Simulation summary

Q: What does PBEsol give for NaAlSe$_2$ in No. 140?
A: The a is 7.540 Å, the lattice constant c is 6.308 Å, the mass per unit volume is 3.851 g cm⁻³ and the average nearest-neighbor distance is 2.602 Å.
When it is measured, a = 7.76, c = 6.16 Å (diffraction cell quoted from ICSD 44704).